Computed values

With DFT (PBEsol), we obtain for BaB2HfO6 in R-3 an energy of formation of -3.1 eV/atom.
With DFT (PBEsol), we obtain for Hf4ZnIn3 in I4/mmm a density of states within about 0.2 eV of the Fermi level of 0.685 states/eV per atom.
With SCAN, we obtain for Hf2Se3 in R-3 a density of states within about 0.2 eV of the Fermi level of 0.356 states/eV per atom.
With GFN1-xTB (tight binding), we obtain for BeCu2I4 in I-42m an elastic constant C13 of 22.21 GPa, an elastic constant C33 of 45.38 GPa, an elastic constant C44 of 20.10 GPa, a Poisson's ratio (Hill average) of 0.270, a longitudinal speed of sound in a polycrystal of 3.009 km/s and a transverse speed of sound in a polycrystal of 1.688 km/s.
With DFT-LDA, we obtain for NaAu3MnTe4 in P-43m (remark: doubtful) a density of states within about 0.2 eV of the Fermi level of 0.455 states/eV per atom.
With MS1, we obtain for Mo3Co2Cu3 in R32 (remark: doubtful: a missing or small moment may come from starting with too little spin, or none) a density of states within about 0.2 eV of the Fermi level of 0.972 states/eV per atom.
With PET-OMat-S (machine-learned potential), we obtain for Ni2PdIn2 in P3m1 a volume of 17 Å³/atom.
Calculations on In3LaAs2 in P-3m1 with PET-MAD-S 1.6 (machine-learned potential) (remark: without LO-TO splitting) yield a top optical phonon of 135 cm-1.
Calculations on SbGaO3 in Cm with RPA@r2SCAN yield an energy of formation of -1.7 eV/atom.
Calculations on TiTe3 in P4/mmm (+2% biaxial strain in the (110) plane, other dimensions held) with SevenNet-l3i5 (machine-learned potential) yield an energy relative to the unstrained cell of 8.623 meV/atom and a mean in-plane stress, positive in tension of 2.329 GPa.
Calculations on La2Zn5Sn3 in P-4m2 with r2SCAN+SOC yield a density of states within about 0.2 eV of the Fermi level of 0.219 states/eV per atom.
Calculations on ordered K2CuP0.5Sb0.5 in Amm2 with DSH yield a calculated band gap of 2.2 eV.
With TM, we obtain for Mn3Cu2Cd3 in Immm a net moment of 1.4 μB/atom.
Calculations on SrSnSe2 in Cm with GLLB-SC yield a mean electron mass of 0.23 m_e.
With r2SCAN meta-GGA, we obtain for SrMg4Ag5 in P4/mmm (remark: without LO-TO splitting) a top optical phonon of 261 cm-1.
With MS-B86bl, we obtain for Mn7Ru in I4/mmm (remark: doubtful: it includes the strain energy of another functional's geometry) an energy of formation of 0.0 eV/atom.
With HSE06 hybrid DFT, we obtain for ordered La4BiTe2Se0.5S0.5 in C2/m a calculated band gap of 0.0 eV.
Calculations on SrCaCu4O4 in I-4m2 (+2.25% shear strain between [100] and [001]) with HSE06 hybrid DFT (remark: doubtful: the cells may differ in a second way, such as a distortion that only some of them made, so their differences needn't come from the stated change) yield a calculated smallest direct gap of 3.018 eV, a hole mass (harmonic mean over directions) of 3.667 m_e, an energy relative to the unstrained cell of 0.022 meV/atom and a shear stress of 0.755 GPa.
With SevenNet-l3i5 (machine-learned potential), we obtain for Ba2CoZnN in P4/mmm a bulk modulus of 43 GPa.
With DFT (PBEsol), we obtain for Y3Pt3Sn in Cmcm a density of 10.59 g/cm³, a mean distance to the nearest neighbour of 2.791 Å, a lattice constant a of 4.118 Å, a lattice constant b of 10.19 Å, a lattice constant c of 14.51 Å and a mean distance from the Pt site to its first shell of neighbours of 2.704 Å.
Calculations on Pt3Pd2Cu in P-3m1 (at 9 gigapascals) with PET-OMat-S (machine-learned potential) yield a volume of 14 Å³/atom.
Calculations on InBAs2 in P3m1 with r2SCAN meta-GGA yield a volume of 21 Å³/atom.
With EAM (force field), we obtain for Zr3PtNiCuAl3 in P-6 a volume of 17 Å³/atom.
Calculations on CrIr3 in Pm-3m (+1.5% shear strain between [110] and [001]) with r2SCAN meta-GGA yield a density of states within about 0.2 eV of the Fermi level of 0.677 states/eV per atom, a mean Fermi velocity of 5.987 10⁵ m/s, a spin polarisation near the Fermi level of 40.33 %, a largest spin moment on one atom of 2.460 μB, an energy relative to the unstrained cell of 2.577 meV/atom and a shear stress of 3.951 GPa.
Calculations on beta-InSe in P6_3/mmc with HSE06+D3 yield a lattice constant a of 4.027 Å, a lattice constant c of 17.21 Å, a density of 5.326 g/cm³, a mean distance to the nearest neighbour of 2.639 Å, a shortest distance from In to its first shell of neighbours of 2.639 Å and a longest distance from In to its first shell of neighbours of 2.789 Å. In experiments on it, a = 4, c = 16.62 Å (powder, X-ray diffraction) and the density is 5.55 g/cm³ (hexagonal).
With r2SCAN+SOC, we obtain for CsCl-type CoSi ((001) in-plane biaxial strain of -4.5%, no out-of-plane cell relaxation) a density of states within about 0.2 eV of the Fermi level of 0.429 states/eV per atom, a largest spin moment on one atom of 0.682 μB and a largest orbital moment on one atom, in size of 0.012 μB.
Calculations on ScFeGe in I4/mmm (spin-restricted) with WC (remark: doubtful: it includes the strain energy of another functional's geometry) yield an energy relative to the ferromagnetic start of 1.49 meV per Fe atom.
Calculations on Ti4Al2CN in P-31m (at 20 GPa) with DFT (PBEsol) yield a density of states within about 0.4 eV of the Fermi level of 0.395 states/eV per atom.
Calculations on Au2SnBi in P-6m2 with rMS-RPBEl (remark: doubtful: it includes the strain energy of another functional's geometry) yield an energy relative to the Cm structure of 17.22 meV/atom.
With DFT-LDA, we obtain for NaYSSe in R3m a hole mass (harmonic mean over directions) of 0.495 m_e and a median energy of the optical transitions of 5.378 eV.
With EAM (force field), we obtain for TaCoNi2 in Amm2 (under biaxial strain of +1.5% in the (001) plane) a volume of 12 Å³/atom.
With r2SCAN-L, we obtain for SrAsH in R3m ((0001) in-plane biaxial strain of +1.5%, no out-of-plane cell relaxation) an onset of strong absorption (10 per μm) of 2.113 eV, a reflectance at 589 nm of 30.21 %, a refractive index at 589 nm of 3.374, an extinction coefficient at 589 nm of 0.452, a refractive index at 193 nm of 1.779 and an extinction coefficient at 193 nm of 1.799.